First-principles data

Task: estimate the r2SCAN+D3(BJ) result for a freestanding sheet of delta-GaSe (1L).
Answer: calculated minimum direct band gap 2.655 eV
Experiment gives GaSe (P63mc) a band gap of 3.0 eV (film, 2 layers, 77 K, scanning tunnelling spectroscopy).

Q: What does rev-vdW-DF2 give for the (010) surface plane of Sr₂YSbO₆ in No. 14 (t_film = 8.8 Å)?
A: The VBM depth below vacuum is 6.0 eV.

Task: estimate the GW (G0W0@HSE06) result for a S substitutional on Te (site 2 of 7) in Sn₃Ge₅SeTe₇ in No. 1 (1 in every 14 substituted) (remark: doubtful).
Answer: calculated maximum bandgap in the neighbourhood of the Fermi energy 0.289 eV and calculated E_gap (HOMO-LUMO) 0.289 eV

Q: What does SCAN+rVV10 give for a neutral Pb-on-Sn antisite defect (next to 1 Se and 5 Te) in Pb₂SnSeTe₂ in No. 1 (24-atom supercell, referenced to the pure elements) (remark: doubtful: it includes the strain energy of another functional's geometry)?
A: The formation energy is -0.3 eV.

Q: What does r²SCAN give for Cr₂Co₃Ni₃S₈ in No. 22 (remark: doubtful)?
A: The V/N is 18 Å³/atom.

Q: What does r²SCAN give for the (100) surface of CaMgP in I4/mmm (8.2 Å film)?
A: The specific surface energy is 1.0 J/m^2.

Task: estimate the PBEsol result for W substituting for Ag in orthorhombic AgCNS in Pnnm (25% W).
Answer: mean distance between the dopant and the closest atom 1.882 Å and ΔV/V (per-atom volumes) -17.56 %

Q: What does r²SCAN give for Zr₃IrGa₅ in No. 189?
A: The calculated band gap is 0.0 eV.

Q: What does PET-OMAD-S (machine-learned potential) give for the (010) surface plane of Pb₄SnSTe₄ in No. 8 (t_film = 4.6 Å)?
A: The specific surface energy is 0.2 J/m^2.

Q: What does MACE-MPA-0 (machine-learned potential) give for ZrCoNiZn in No. 216?
A: The bulk elastic modulus is 147 GPa.

Task: estimate the r²SCAN result for the (101̄0) surface plane of MgCd₂Se₃ in No. 164 (t_film = 3.4 Å).
Answer: VBM depth below vacuum 5.5 eV

Q: What does HSE06 give for a Ge substitutional on C (site 1 of 2) in Ta₅Nb₅C₂N₃ in No. 156 (x_Ge = 16.7%)?
A: The electronic DOS in a window of about ±0.4 eV centered on the Fermi energy is 0.321 states/eV per atom.

Q: What does LDA give for a Ga substitutional on Au in HfAuAg in No. 129 (1 in every 8 substituted)?
A: The electronic DOS in a window of about ±0.4 eV centered on the Fermi energy is 0.429 states/eV per atom.

Q: What does HSE06 give for the (110) surface of Y5PdAl4 in P4/mmm (5.0 Å film) (remark: doubtful: it includes the strain energy of another functional's geometry)?
A: The specific surface energy is 1.1 J/m^2.

Task: estimate the mBEEF result for a neutral Se-site vacancy (site 1 of 2) in Pb₅S₂Se₃ in No. 71 (30-atom supercell, referenced to the pure elements) (remark: doubtful: it includes the strain energy of another functional's geometry).
Answer: formation energy 2.3 eV

Task: estimate the mBEEF result for a neutral Ag-site vacancy in AgGa₃Al in No. 186 (40 atoms per supercell) (remark: doubtful).
Answer: electronic DOS in a window of about ±0.4 eV centered on the Fermi energy 0.336 states/eV per atom

Task: estimate the r²SCAN result for La2RhNi8Al in Cmmm.
Answer: a-axis length 4.994 Å, length of lattice vector b 8.762 Å and cell length c 8.029 Å

Q: What does PBEsol give for a (101̄0)-oriented slab of Sc₃Ru₂Ir (thickness ≈ 8 Å, indexed as {211} in the underlying cubic cell, Pt substituted for the outermost Ir)?
A: The electronic DOS in a window of about ±0.2 eV centered on the Fermi energy is 0.624 states/eV per atom.

Q: What does r²SCAN give for a neutral Ti vacancy (14-fold site) in Ti4ZnN2 in Cmcm (42-atom cell)?
A: The maximum change in position of a host atom is 0.267 Å.

Q: What does PBEsol give for the (112̄0) surface plane of TaFeB₄ in No. 191 (t_film = 9.3 Å)?
A: The electron work function is 4.9 eV.

Q: What does PBEsol give for Mg2HfTiP2N2 in P-1?
A: The V/N is 15 Å³/atom.

Q: What does LDA give for a Pt substitutional on Zr in ZrO₂ in No. 29 (1 in every 16 substituted) (remark: doubtful: it includes the strain energy of another functional's geometry)?
A: The substitution energy E_sub is 10.0 eV.

Q: What does SevenNet-l3i5 (machine-learned potential) give for the (110) surface of Mn3Co in P4/mmm (5.9 Å film)?
A: The specific surface energy is 2.3 J/m^2.

Task: estimate the r2SCAN+D3(BJ) result for a neutral I-on-Cl antisite in ZrI2Cl in Amm2 (32-atom cell).
Answer: average outward displacement of the defect's nearest neighbors -0.007 Å and maximum change in position of a host atom 0.232 Å

Task: estimate the PBEsol result for a neutral Rb-site vacancy in RbHg₂InTe₄ in No. 23 (32 atoms per supercell) (remark: doubtful: the moment doesn't fit the electron count, so bands are partly filled on this k-mesh).
Answer: net spin magnetisation per cell 0.741 Bohr magnetons and largest local magnetic moment (spin contribution) 0.044 Bohr magnetons

Q: What does LDA give for a freestanding sheet of Mg₂MnI₆ in No. 162 (1L)?
A: The largest local magnetic moment (spin contribution) is 4.738 Bohr magnetons.

Q: What does r²SCAN give for Co₂Ag₂Cu in No. 12?
A: The V/N is 14 Å³/atom.

Task: estimate the PBEsol result for CoPt₃Al₄ in No. 146.
Answer: E_f -0.9 eV per atom

Task: estimate the SOGGA result for a neutral Pt-site vacancy (next to 8 Pt and 4 Zn) in Pt₆ZnSb in No. 123 (32 atoms per supercell).
Answer: electronic DOS in a window of about ±0.4 eV centered on the Fermi energy 0.523 states/eV per atom

Q: What does r2SCAN+rVV10 give for a Ni substitutional on Zn in Ti₂CoZn in No. 123 (1 in every 8 substituted)?
A: The electronic DOS in a window of about ±0.4 eV centered on the Fermi energy is 0.820 states/eV per atom, the spin polarization near EF is 41.63 %, the net spin magnetisation per cell is 9.862 Bohr magnetons and the largest local magnetic moment (spin contribution) is 1.477 Bohr magnetons.

Q: What does PBEsol give for Fe3PdPtNi2 in P-1?
A: The density ρ is 11.38 g/cm^3, the mean nearest-neighbour distance is 2.523 Å, the a-axis length is 4.506 Å, the length of lattice vector b is 6.765 Å, the cell length c is 6.854 Å and the average distance d_avg from Pt to the 12 nearest atoms is 2.593 Å.

Q: What does r²SCAN give for the (010) surface plane of Sc₂VC₂ in No. 15 (t_film = 14.5 Å)?
A: The electron work function is 3.0 eV.